Computed values

* magnesium lanthanum titanium oxide MgLa2TiO6 [P21/c, No. 14]: DFT (PBEsol) volume 12.0 Å³ per atom [experiment: volume 12.10 Å³/atom (diffraction)]